First-principles data

formula; symmetry; case; functional; remark; result; lab value
Li2ClI; I-42d; +3% biaxial strain in the (001) plane; DFT-HSE06; -; theoretical E_gap 5.42 eV; -
trigonal barium metatantalate (BaTa2O6); No. 162; -; DFT-PBEsol; -; "harmonic mean of the directional hole effective masses 1.067 m₀; Voigt–Reuss–Hill shear modulus 38.02 GPa; E_Hill 100.7 GPa; elastic stiffness coefficient c11 220.5 GPa; elastic stiffness coefficient c12 119.1 GPa"; -
trigonal ScPd2Ga2 intermetallic; No. 164; -; DFT-HSE06; -; B0 116 GPa; -
monoclinic lithium lutetium ruthenium oxide LiLu2RuO6; No. 14; -; DFT-HSE06; doubtful: differences from other cells or methods may come from unequal k-meshes, smearings or other settings; largest on-site spin moment 1.836 Bohr magnetons; -
Ag2ZnPbS4; I-4; -; DFT (LDA); doubtful: differences from other cells or methods may come from unequal k-meshes, smearings or other settings; lowest q = 0 optical phonon frequency ν_opt (minus sign if imaginary) 33.94 1/cm; -
trigonal copper tin antimonide CuSnSb; No. 156; -; DFT-HSE06; doubtful: it relaxed to a cell whose proportions differ from the given one's by over 8%; E_form 0.09 eV atom⁻¹; -
rhombohedral AlSiTe; No. 166; -; rev-vdW-DF2; without LO-TO splitting; maximum zone-center phonon frequency (no LO-TO splitting) 472 1/cm; -
TaCoGe; P4/nmm; +1.5% uniaxial strain along [001]; SevenNet-l3i5 (machine-learned potential); -; lowest q = 0 optical phonon frequency ν_opt (minus sign if imaginary) 73.47 1/cm; -
roquesite (copper indium disulfide); -; -3% biaxial strain in the (100) plane; DFT-PBEsol; without LO-TO splitting; maximum zone-center phonon frequency (no LO-TO splitting) 327 1/cm; unstrained CuInS2 (I-42d): highest zone-centre phonon 328 cm⁻¹ (infrared spectroscopy)
rhombohedral sodium strontium tin bromide Na2SrSnBr6; No. 146; -; MACE-MPA-0 (machine-learned potential); -; B0 19 GPa; -
K2AlH5; P4/mmm; -; DFT (LDA); -; E_form -0.33 eV atom⁻¹; -
tetragonal iron thiogallate (FeGa2S4); No. 111; on the lattice of FeGa2Se4; LAK; -; net magnetization 0.57 Bohr magnetons per atom; -
TlHSe; Pm; -; AK13; -; harmonic mean of the directional hole effective masses 0.404 m₀; -
hexagonal strontium nickel copper antimonide Sr2NiCuSb2; No. 187; -1.2% biaxial strain in the (0001) plane; HISS+SOC; -; theoretical E_gap 0.00 eV; -
tetragonal cadmium silver gallium telluride Cd2AgGaTe4; No. 121; -; DFT-r2SCAN; -; E_form -0.45 eV atom⁻¹; -
rutile germanium(IV) oxide; No. 136; -; PET-OMAD-S (machine-learned potential); -; mean atomic volume 9.4 Å³ per atom; volume 9.20 Å³/atom (diffraction)